Computed values

According to MACE-MPA-0 (machine-learned potential), Sc<sub>2</sub>TaCo<sub>2</sub> [Cmmm, orthorhombic] has a formation energy of -0.2 eV per atom.

At the LAK level, HfTiRuNi [P4mm, tetragonal] shows a density of states within about 0.2 eV of the Fermi level of 0.794 states/eV per atom and a mean Fermi velocity of 3.349 10⁵ m/s.

According to r²SCAN-L, ordered Hf<sub>0.5</sub>Ti<sub>0.5</sub>ZrPtSi<sub>3</sub> [Cm, monoclinic] has a density of states within about 0.4 eV of the Fermi level of 0.516 states/eV per atom.

According to Stillinger-Weber (force field), ordered Cd<sub>0.875</sub>Hg<sub>0.125</sub>Se<sub>0.125</sub>Te<sub>0.875</sub> [R3m, rhombohedral] has a lowest optical phonon at the zone centre (negative if imaginary) of 18.87 cm⁻¹.

At the DFT-PBEsol level, SnZn3S2Se2 [Cmm2] shows a shear modulus (Hill average) of 18.13 GPa, a Young's modulus (Hill average) of 48.43 GPa, a Poisson's ratio (Hill average) of 0.336 and a longitudinal speed of sound in a polycrystal of 3.855 km/s.

At the DFT-PBEsol level, GeSn<sub>2</sub>Se<sub>2</sub>Te [Fmm2, orthorhombic] shows a volume of 26 Å³ per atom.

According to SG4, ordered Ba<sub>0.5</sub>Sr<sub>0.5</sub>BF<sub>5</sub> [Imm2, orthorhombic] (remark: doubtful: it includes the strain energy of another functional's geometry) has a formation energy of -3.3 eV per atom.

According to rVV10, Sn2SSe [R3m] has a formation energy of -0.5 eV per atom.

According to MACE-MPA-0 (machine-learned potential), Ba<sub>2</sub>IrPtO<sub>6</sub> [P-3m1, trigonal] has a formation energy of -1.7 eV per atom.

According to DFT-PBEsol, B2 RhFe [Pm-3m] (on the lattice of RhGa) has an elastic constant C12 of 162.4 GPa, an elastic constant C44 of 109.9 GPa, a largest spin moment on one atom of 3.134 μB, a Poisson's ratio (Hill average) of 0.324, a longitudinal speed of sound in a polycrystal of 5.509 km/s and a transverse speed of sound in a polycrystal of 2.813 km/s. In experiments on unstrained RhFe (CsCl structure, Pm-3m), the ordered moment is 3 μB (for Fe, neutron scattering).

At the DFT-HSE06 level, Rh<sub>7</sub>Zn [Fm-3m, cubic] shows a volume of 13 Å³ per atom.

At the BEEF-vdW level, Co<sub>9</sub>B<sub>2</sub>Ge<sub>4</sub> [I-42m, tetragonal] (remark: doubtful: it includes the strain energy of another functional's geometry) shows a formation energy of -0.2 eV per atom.

According to DFT-HSE06, Pb<sub>2</sub>Se<sub>3</sub> [R-3c, rhombohedral] ((0001) plane strained biaxially by -0.5%) has a calculated band gap of 0.0 eV.

At the DFT-HSE06 level, TaAlSi [P3<sub>1</sub>12, trigonal] shows a bulk modulus of 169 GPa.

According to vdW-DF-cx, Ta<sub>7</sub>Ru [I4/mmm, tetragonal] has a volume of 17 Å³ per atom.

At the TM level, Ge3Sc2Se3Te3 [R3m] shows a density of states within about 0.4 eV of the Fermi level of 0.208 states/eV per atom.

According to PBEsol+DMFT, Mn<sub>2</sub>MoN [R3m, rhombohedral] has a largest lasting moment of a d shell in the paramagnet of 1.250 μB, a largest instantaneous moment of a d shell of 2.370 μB and a mass enhancement of the quasiparticles of 2.120.

According to DFT-PBEsol, RhCo3 [P-6m2] (+0.5% uniaxial strain along [0001]) has a volume of 11 Å³ per atom.

According to HSE06+D3, Cl [Cmce, orthorhombic] has a calculated band gap of 4.4 eV.

At the DFT-PBEsol level, Sc5PdAl4 [P4/mmm] shows a shear modulus (Hill average) of 39.97 GPa, a Young's modulus (Hill average) of 104.2 GPa, an elastic constant C11 of 106.7 GPa, an elastic constant C12 of 84.59 GPa, an elastic constant C13 of 75.47 GPa and an elastic constant C33 of 109.3 GPa.

At the BEEF-vdW level, Co<sub>3</sub>Mn [P-6m2, hexagonal] (remark: doubtful) shows a density of states within about 0.2 eV of the Fermi level of 1.216 states/eV per atom, a mean Fermi velocity of 2.886 10⁵ m/s, a spin polarisation near the Fermi level of -14.90 % and a largest spin moment on one atom of 1.619 μB. In the lab, Co0.75Mn0.25 (alloy, Fm-3m) shows an ordered moment of 0.6 μB (for Co, average moment).

At the SCAN+rVV10 level, Ga<sub>6</sub>AlN<sub>3</sub>Sb<sub>4</sub> [R3m, rhombohedral] (remark: doubtful: it includes the strain energy of another functional's geometry) shows a formation energy of 0.1 eV per atom.

At the DFT-r2SCAN level, AgInSeTe [R3m] (-2.4% biaxial strain in the (0001) plane) shows a density of states within about 0.2 eV of the Fermi level of 0.251 states/eV per atom, an energy relative to the unstrained cell of 8.446 meV/atom and a mean in-plane stress, positive in tension of -1.725 GPa.

According to r²SCAN-L, Li<sub>7</sub>TaO<sub>6</sub> [R3, rhombohedral] ((10-10) plane strained biaxially by +0.5%) has a hole mass (harmonic mean over directions) of 1.270 m_e.